{"formula": "NiWO4", "sg": "P2/c", "xc": "revPBE", "remark": "the highest polar mode's", "long-wavelength transverse optical (TO) phonon frequency [cm-1]": 793}
{"formula": "monoclinic GaTe", "xc": "DFT-r2SCAN", "V/N [Å^3/atom]": 32, "experimental value": "volume = 29.94 Å³/atom (diffraction)"}
{"formula": "LaRu4Sb12", "sg": "Im-3", "xc": "PBE+D3", "V/N [Å^3/atom]": 23}
{"formula": "NaYTe₄O₁₀", "sg": "P4₂/nbc", "xc": "DFT-r2SCAN", "E_form [eV/atom]": -1.7}
{"formula": "CsOH", "sg": "Cmc2₁", "xc": "r2SCANh", "calculated energy gap [eV]": 5.4}
{"formula": "hexagonal LuMnO₃", "sg": "P6₃cm", "xc": "PBE+U", "Mn spin moment [μ_B]": 3.33, "experimental value": "ordered moment = 3.3 μB (for Mn, 10 K, neutron powder diffraction)"}
{"formula": "CuSCN", "sg": "Pbca", "case": "on the r2SCAN structure", "xc": "r2SCAN0", "calculated energy gap [eV]": 4.6, "experimental value": "CuSCN (phase not stated): band gap = 3.5 eV"}
{"formula": "monoclinic GeP", "xc": "r2SCAN+rVV10", "V/N [Å^3/atom]": 21, "experimental value": "volume = 20.75 Å³/atom (90 K, diffraction)"}
{"formula": "skutterudite CoAs₃", "xc": "r2SCAN0", "modulus of elasticity in shear (isotropic) [GPa]": 109, "Young's modulus (isotropic average) [GPa]": 254, "orientation-averaged Poisson's ratio": 0.167, "single-crystal elastic constant C11 [GPa]": 293, "single-crystal elastic constant C12 [GPa]": 44.2, "single-crystal elastic constant C13 [GPa]": 44.2}
{"formula": "spinel MnFe₂O₄", "sg": "Fd3̄m", "xc": "revPBE", "single-crystal elastic constant C33 [GPa]": 187, "single-crystal elastic constant C44 [GPa]": 67.4, "single-crystal elastic constant C66 [GPa]": 67.4}
{"formula": "KEuGeS4", "sg": "P21", "xc": "optB88-vdW", "net magnetization [Bohr magnetons per atom]": 0.9}
{"formula": "RbPb₂Cl₅", "sg": "P2₁/c", "xc": "BLYP", "V/N [Å^3/atom]": 37}